Simulation summary

cubic CdCa2Si [Fm-3m] by PBEsol (remark: without LO-TO splitting) -> highest-frequency Γ mode without LO–TO splitting 201 cm-1
tetragonal InLaY2O [P4/mmm] by PBEsol -> resistivity–mean free path product in the basal plane 16.18 10⁻¹⁶ Ω m², ρ × λ parallel to the c axis 15.40 10⁻¹⁶ Ω m², VRH Poisson's ratio 0.268, v_L (polycrystal) 4.647 km s⁻¹, polycrystalline shear wave velocity 2.615 km s⁻¹, Θ_D (elastic) 306.6 K
monoclinic AuKRbAs [P21/m], -1.5% (010) biaxial strain by MACE-MPA-0 (machine-learned potential) -> strain energy E_s 1.967 meV per atom, mean in-plane stress σ_∥ (positive = tensile) -0.666 GPa
tetragonal CuFr5O2Te [P4/mmm], (110) plane strained biaxially by -3%, remaining dimensions unchanged by HSE06 -> calculated bandgap energy 1.56 eV
monoclinic CrV3Zr4Ge4 [C2/m] by PET-OMAD-S (machine-learned potential) (remark: without LO-TO splitting) -> highest-frequency Γ mode without LO–TO splitting 294 cm-1
monoclinic RhCoTa [C2/m] by PBEsol -> bulk modulus B 268 GPa
trigonal Sn2CuPd2 [P-3m1] by HISS+SOC -> calculated bandgap energy 0.00 eV
cubic Ag3Pt [Pm-3m] by rMS-RPBEl (remark: doubtful) -> DOS within ~0.2 eV of E_F 0.297 states/eV per atom
monoclinic ordered Mg0.6Zn0.4S0.2Te0.8 [Cm] by r²SCAN -> effective mass of electrons 0.18 m_0
ilmenite-type NbLiO3 by GW (G0W0 from PBEsol) -> calculated bandgap energy 5.94 eV; vs experimental value: NbLiO3 (R3c): optical gap = 3.8 eV (single crystal, onset of fundamental absorption, approximate)
orthorhombic Ga3In2P3TeSe2 [Pmm2] by HISS -> energy relative to the composition-weighted average of In2Ga3P3Se3 and In2Ga3P3Te3 in their Pmm2 forms -8.823 meV per atom
tetragonal ordered Mg0.25Hg0.75S [I-42m] by r²SCAN -> density 6.233 g cm⁻³, mean distance to the closest neighbouring atom 2.495 Å, unit cell dimension a 5.859 Å, unit-cell parameter c 11.71 Å, mean Mg-site bond distance (CN = 4) 2.452 Å
orthorhombic Bi2CdSr2 [Cmc21] by r2SCAN0 -> volume 35.4 Å3/atom
2H-CuAlO2 [P63/mmc], at 4 GPa by HSE06 -> calculated direct gap E_g,dir 4.079 eV
Mg3La3Sc3Cd2In [Imm2] by MACE-MPA-0 (machine-learned potential) -> arithmetic mean of the Voigt and Reuss shear moduli 21.35 GPa, Young's modulus (Voigt–Reuss–Hill average) 55.79 GPa, largest normal-mode wavenumber at the simulation cell's Brillouin-zone center 206.3 cm-1, energy relative to the composition-weighted average of MgLaScIn and MgLaScCd in their F-43m forms 0.714 meV per atom, VRH Poisson's ratio 0.306, v_L (polycrystal) 3.910 km s⁻¹
orthorhombic AgHSe [Aem2], +2% (100) biaxial strain by r2SCAN+D3(BJ) -> volume 20.4 Å3/atom
tetragonal SnRh2Y [I4/mmm] by PBEsol -> direction-averaged ρλ 15.78 10⁻¹⁶ Ω m², resistivity–mean free path product in the basal plane 46.19 10⁻¹⁶ Ω m², ρ × λ parallel to the c axis 6.814 10⁻¹⁶ Ω m², VRH Poisson's ratio 0.339, v_L (polycrystal) 4.835 km s⁻¹, polycrystalline shear wave velocity 2.386 km s⁻¹
cubic NbO2 [Pa-3] by PBEsol+DMFT -> largest screened d-shell local moment in the paramagnetic phase 0.429 μB, max. instantaneous d moment 1.490 μB, m*/m_band 1.515
Ti2Ru3RhAl2 [I-4m2] by vdW-DF3-opt1 -> DOS within ~0.2 eV of E_F 0.480 states/eV per atom
tetragonal Mg4As2O [I4/mmm] by MS-PBEl -> calculated bandgap energy 1.41 eV
zinc-blende CdS [F-43m], +2% uniaxial strain along [001] by Stillinger-Weber (force field) -> volume 25.1 Å3/atom; vs experimental value: unstrained CdS (F-43m): volume = 24.81 Å³/atom (diffraction)
tetragonal ordered In0.4Ga0.2Al0.4N [I-4m2] by PET-MAD-S 1.6 (machine-learned potential) -> volume 12.5 Å3/atom
tetragonal SnNbTa [I4mm] by r²SCAN -> phonon contribution to the basal-plane electrical resistivity at 300 K 22.16 micro-ohm cm, c-axis ρ_e-ph at 300 K 18.16 micro-ohm cm, electron-phonon mass enhancement parameter λ 0.285, electron mean free path λ (300 K) 9.286 nm
trigonal NiRu [P-3m1] by r²SCAN -> E_f 0.14 eV per atom
hexagonal Zr2Hf [P6/mmm], -1% (0001) biaxial strain by TM -> DOS within ~0.2 eV of E_F 0.722 states/eV per atom, average band velocity magnitude at E_F 3.845 10⁵ m/s, strain energy E_s 3.670 meV per atom, mean in-plane stress σ_∥ (positive = tensile) -2.591 GPa
rhombohedral ordered AlP0.25As0.5Sb0.25 [R3m], +3% [0001] uniaxial strain, lateral dimensions fixed by PBE0 -> calculated direct gap E_g,dir 1.889 eV
rhombohedral ZrScP2 [R-3m] by HSE06 -> DOS within ~0.2 eV of E_F 0.326 states/eV per atom, average band velocity magnitude at E_F 7.335 10⁵ m/s
tetragonal Ga2CdSiN4 [I-42m], under an applied pressure of 10 GPa by r²SCAN -> calculated bandgap energy 2.25 eV
monoclinic VGaO4 [P2/c] by PBEsol -> static k value 36.9
Hf3S2SeTe3 [R3], -3% biaxial strain in the (0001) plane by r2SCAN+D3(BJ) -> unit cell dimension a 6.416 Å, unit-cell parameter c 19.59 Å, density 7.572 g cm⁻³, mean distance to the closest neighbouring atom 2.643 Å, shortest Hf–X distance (X in the first shell) 2.516 Å, maximum distance from Hf to its first-shell neighbors 2.870 Å
tetragonal Pd3Co [P4/mmm] by PBEsol -> unit cell dimension a 2.696 Å, unit-cell parameter c 7.512 Å, density 11.50 g cm⁻³, mean distance to the closest neighbouring atom 2.608 Å, shortest Co–X distance (X in the first shell) 2.578 Å, maximum distance from Co to its first-shell neighbors 2.696 Å
Hf2ZrPt3Zn3 [Amm2] by PET-OMat-S (machine-learned potential) -> bulk modulus B 149 GPa